DFT results

PET-OMat-S (machine-learned potential) predicts that tetragonal AgCu₂AuSn₂ in I4mm (at 1.5 GPa) has a cell volume per atom of 18.4 Å³/atom.
DFT-PBEsol gives tetragonal Cu₃In₃N₂Bi₂ in P4mm a cell volume per atom of 18.8 Å³/atom.
DFT-PBE predicts that cubic Li₂AuGa in F4̄3m has a cell volume per atom of 15.1 Å³/atom. In experiments on it, the volume is 14.81 Å³/atom (diffraction).
DFT-PBE gives monoclinic Cu₂ScAlO₄ in C2/m a cell volume per atom of 11.7 Å³/atom.
DFT-PBE predicts that HfZrNb2S8 in C2/m has a cell volume per atom of 21.6 Å³/atom.
DFT-PBEsol gives rock-salt PbSe in Fm-3m a cell volume per atom of 28.3 Å³/atom. In the lab, it shows a volume of 28.45 Å³/atom (120 K, diffraction).
SevenNet-0 (machine-learned potential) gives rhombohedral Al₄HfZrC₅ in R3m (+1% equibiaxial strain in (0001)) a cell volume per atom of 12.2 Å³/atom.
DFT-PBE gives MgZnGeO4 in I212121 (-1.2% uniaxial strain along [010]) a cell volume per atom of 12.5 Å³/atom.
SevenNet-0 (machine-learned potential) gives CuPt-ordered InGaAs2 in R3m a cell volume per atom of 26.8 Å³/atom.
r²SCAN+D3(BJ) gives β-P₄S₅ (at 1 GPa) a cell volume per atom of 21.5 Å³/atom. In the lab, P4S5 (P21/m) at ambient pressure shows a volume of 23.20 Å³/atom (diffraction).
r²SCAN+rVV10 predicts that W2Mo2Se3Te5 in Pm (+1% uniaxial strain along [010]) has a cell volume per atom of 24.4 Å³/atom.
DFT-r2SCAN gives NbV3S8 in C2/m (remark: doubtful) a cell volume per atom of 17.6 Å³/atom.
DFT-PBEsol predicts that monoclinic NbWAsP₃ in Cm (at 16 GPa) has a cell volume per atom of 14.4 Å³/atom.
SevenNet-0 (machine-learned potential) predicts that orthorhombic BaSrO₂ in Imma (P1̄-ordered) has a cell volume per atom of 19.9 Å³/atom.
DFT-PBEsol predicts that rhombohedral Au₆CdZrSe₆ in R3 (at 4 GPa) has a cell volume per atom of 20.7 Å³/atom.
PET-MAD-S 1.6 (machine-learned potential) predicts that AgAlPt2F12 in P-1 has a cell volume per atom of 12.9 Å³/atom.
DFT-PBE gives α-CdSO₄ a cell volume per atom of 13.1 Å³/atom. In the lab, CdSO4 (Pmn21) shows a volume of 12.12 Å³/atom (diffraction).
DFT-PBEsol predicts that monoclinic Pt₆Si₅ in P2₁/m (-2% strain applied along the [010] axis) has a cell volume per atom of 15.0 Å³/atom.
PET-OMat-S (machine-learned potential) gives In3AlP4 in Cm a cell volume per atom of 24.9 Å³/atom.
PET-OMAD-S (machine-learned potential) predicts that inverse spinel MgGa₂O₄ in Imma (+1.5% strain applied along the [001] axis) has a cell volume per atom of 10.2 Å³/atom.
PBE+D3 predicts that trigonal Cd₃SeTe₂ in P3m1 has a cell volume per atom of 33.1 Å³/atom.
SevenNet-l3i5 (machine-learned potential) gives rhombohedral Ca₆CoPdTi₂O₁₂ in R32 a cell volume per atom of 12.6 Å³/atom.
PET-OMAD-S (machine-learned potential) gives pyrite-type SnO₂ in Pa3̄ a cell volume per atom of 11.1 Å³/atom. In the lab, SnO2 (P42/mnm) shows a volume of 11.91 Å³/atom (diffraction).
r²SCAN+rVV10 predicts that orthorhombic ZrO₂ in Pca2₁ (+1.6% strain applied along the [001] axis) has a cell volume per atom of 11.4 Å³/atom. In experiments on unstrained ZrO2 (Pca21), the volume is 11.28 Å³/atom (diffraction).
MS2 predicts that monoclinic MnGaSe₂Cl in P2/m (remark: not the ground state) has a cell volume per atom of 23.2 Å³/atom.
AM05 gives rock salt InN in Fm3̄m a cell volume per atom of 12.9 Å³/atom. In the lab, InN (P63mc) shows a volume of 15.39 Å³/atom (diffraction).
DFT-PBE predicts that cubic AlN in F4̄3m (-1% equibiaxial strain in (111)) has a cell volume per atom of 10.5 Å³/atom. When unstrained AlN (P63mc) is measured, the volume is 10.43 Å³/atom (diffraction).
PET-OMAD-S (machine-learned potential) predicts that tetragonal MoCoNiSi₆ in I4mm (+3% equibiaxial strain in (001)) has a cell volume per atom of 14.0 Å³/atom.
PET-MAD-S 1.6 (machine-learned potential) predicts that LuPtSn in P-62m (+1% biaxial strain in the (0001) plane) has a cell volume per atom of 20.9 Å³/atom.
SevenNet-0 (machine-learned potential) gives TiIr3O8 in Cmmm a cell volume per atom of 11.0 Å³/atom.
DFT-PBEsol gives cubic BaTiO₃ (+1.5% strain applied along the [111] axis) a cell volume per atom of 12.6 Å³/atom. When unstrained BaTiO3 (Pm-3m) is measured, the volume is 12.86 Å³/atom (diffraction).
DFT-r2SCAN predicts that trigonal InAlAsSb in P3m1 has a cell volume per atom of 28.8 Å³/atom.